Computed values

formula, symmetry, case, theory, remark, result, experimental value
NiPtFeMo, P4mm, -, PBEsol, -, electronic density of states near the Fermi level (within about 0.2 eV) 0.851 states/eV per atom; average vF 3.128 10⁵ m/s; spin polarization near EF -31.98 %; maximum site-projected spin moment 2.785 Bohr magnetons, -
CuH4VO4, P-1, -, rVV10, without LO-TO splitting, highest-frequency Γ mode without LO–TO splitting 3486 1/cm, -
TaNbP2, Imm2, +3% uniaxial strain along [010], r2SCAN, -, maximum first-shell bond length around phosphorus 2.557 angstrom; mean transverse normal strain -0.922 %, -
ordered Cd0.5Zn0.5Te, P3m1, -, PET-OMat-S+D3(BJ) (machine-learned potential), -, lowest ω_opt(Γ) (< 0 if imaginary) 29.18 1/cm, -
zincblende gallium mononitride, F-43m, "+3% (001) biaxial strain, out-of-plane dimension fixed", PET-MAD-S 1.6 (machine-learned potential), -, "elastic strain energy 25.23 meV/atom; average in-plane normal stress (+ tensile, − compressive) 11.11 GPa", -
CoNiAsI, P3m1, on the lattice of CoNiPI, LDA, -, electronic density of states near the Fermi level (within about 0.2 eV) 0.993 states/eV per atom; average vF 2.745 10⁵ m/s, -
InSc2YN4, I4/mmm, -3% [110] uniaxial strain, PBE, doubtful, mean electronic dielectric constant ε∞ 10.37; long-wavelength index of refraction (isotropic average) 3.220, -
PbHfSr2O6, C2/m, -, LDA, doubtful: it includes the strain energy of another functional's geometry, formation energy per atom -2.9 eV atom⁻¹, -
Mo2TiSi6, C222, -, PET-OMat-S (machine-learned potential), -, formation energy per atom -0.5 eV atom⁻¹, -
rutile HfO2, P42/mnm, -, MACE-MPA-0 (machine-learned potential), -, lowest ω_opt(Γ) (< 0 if imaginary) 96.45 1/cm, -
TiTa2ZrSi4, Pmmm, -, PBEsol, -, a-axis lattice constant 3.623 angstrom; unit-cell parameter b 4.573 angstrom; cell parameter along the c axis 7.532 angstrom; theoretical density 8.161 g/cm3; average nearest-neighbor distance 2.591 angstrom; minimum first-shell coordination distance d_min of Ta 2.593 angstrom, -
Al3NiCo, R3m, -, EAM (force field), -, "c44 54.31 GPa; Poisson's ratio νH in the Hill approximation 0.290; longitudinal sound velocity vl (polycrystalline) 6.391 km s⁻¹; speed of sound (shear waves, polycrystal) 3.478 km s⁻¹; Debye temperature from elastic wave velocities 489.5 K", -
MoTi, R-3m, -, PBEsol, -, average volume per atom 16 Å3/atom, -
ZrCoP2, P4/nmm, +3% [001] uniaxial strain, r2SCAN, -, lowest ω_opt(Γ) (< 0 if imaginary) 92.75 1/cm, -
AlScY6N8, C2/m, "+1% (001) biaxial strain, out-of-plane dimension fixed", PBEsol, -, "elastic strain energy 3.421 meV/atom; average in-plane normal stress (+ tensile, − compressive) 4.241 GPa", -
Ti4AlGeC2, P-6m2, -, PET-OMat-S (machine-learned potential), without LO-TO splitting, highest-frequency Γ mode without LO–TO splitting 639 1/cm, -
beta-MnO2, P42/mnm, -, PET-OMat-S (machine-learned potential), not the ground state, average volume per atom 10 Å3/atom, volume 9.24 Å³/atom (diffraction)
bcc metallic silver, -, -, PBE, -, average volume per atom 18 Å3/atom, Ag (Fm-3m): volume 17.06 Å³/atom (diffraction)
WNb2Zr2C5, R-3m, -, revPBE, -, electronic density of states near the Fermi level (within about 0.2 eV) 0.318 states/eV per atom, -
SnGeSb4Se8, Cm, -, r2SCAN, -, average volume per atom 29 Å3/atom, -
dimanganese phosphide (Mn2P), P-62m, -, PBE, -, average volume per atom 12 Å3/atom, volume 12.26 Å³/atom (diffraction)
In2SeS, P-6m2, -, PBE+D3(BJ), -, lowest ω_opt(Γ) (< 0 if imaginary) 20.76 1/cm, -
Ge3C, P3m1, -, PBE, -, average volume per atom 18 Å3/atom, -
MgZn3Se2Te2, P3m1, +0.8% biaxial strain in the (0001) plane, PBEsol, -, a-axis lattice constant 4.213 angstrom; cell parameter along the c axis 27.51 angstrom; theoretical density 4.976 g/cm3; average nearest-neighbor distance 2.533 angstrom; minimum first-shell coordination distance d_min of Te 2.603 angstrom; maximum first-shell bond length around tellurium 2.790 angstrom, -
1T-titanium disulphide, P-3m1, under biaxial strain of +2% in the (0001) plane, HSE06, -, computed Eg 0.7 eV, "unstrained TiS2 (1T, P-3m1): band gap 0.17 eV"
ordered Sn0.125Si0.375Ge0.5, P3m1, -, PBEsol, -, a-axis lattice constant 4.019 angstrom; cell parameter along the c axis 13.22 angstrom; theoretical density 4.430 g/cm3; average nearest-neighbor distance 2.434 angstrom, -
Sn2La3N3O4, Immm, -, RPBE, -, average volume per atom 16 Å3/atom, -
MoTiS3, P21/m, under biaxial strain of -0.75% in the (001) plane, MACE-MPA-0 (machine-learned potential), -, "elastic strain energy 1.090 meV/atom; average in-plane normal stress (+ tensile, − compressive) -1.379 GPa", -
1T-stannic selenide, P-3m1, +1% [1-100] uniaxial strain, LDA+SOC, -, computed minimum direct band gap 0.523 eV, unstrained SnSe2 (P-3m1): smallest direct gap 1.62 eV (optical measurement)
ordered Sn0.5Si0.5C, R3m, under biaxial strain of +2.4% in the (0001) plane, PBEsol, without LO-TO splitting, highest-frequency Γ mode without LO–TO splitting 789 1/cm, -
LuSmIn2, Fm-3m, -, PBE, not the ground state, theoretical density 8.374 g/cm3; average nearest-neighbor distance 3.294 angstrom; a-axis lattice constant 7.607 angstrom; average of the 8 shortest interatomic distances from the Sm site 3.294 angstrom, -
indium metal (In), I-43d, -, r2SCAN, -, average volume per atom 27 Å3/atom, In (I4/mmm): volume 26.14 Å³/atom (diffraction)